Benchmark for Tl3AsO4 (P63)

Lattice constant c. Experiment gives 5.238 Å (single crystal, 298 K, single-crystal X-ray diffraction). Calculations give 5.206 Å with DFT-r2SCAN, 5.175 Å with DFT-PBEsol, 5.278 Å with DFT-HSE06 and 5.366 Å with DFT-PBE.

Lattice constant a. Experiment gives 8.526 Å (single crystal, 298 K, single-crystal X-ray diffraction). Calculations give 8.664 Å with DFT-PBEsol, 9.116 Å with DFT-PBE, 8.738 Å with DFT-r2SCAN and 9.113 Å with DFT-HSE06.